Calculated properties

We ran hybrid DFT (HSE06) on w-InN (+0.75% uniaxial strain along [1-100]) and found that its computed smallest direct gap is 0.480 eV. Measurements on unstrained InN (P63mc) find a band gap of 0.7 eV (photoluminescence).
When trigonal ordered Al0.75Ga0.25N [P3m1] (+1.5% shear strain between [1-100] and [0001]) is calculated with DFT-PBE, the hole mass (harmonic mean over directions) is 0.822 m_e, the energy relative to the unstrained cell is 0.794 meV/atom and the shear stress is 1.559 GPa.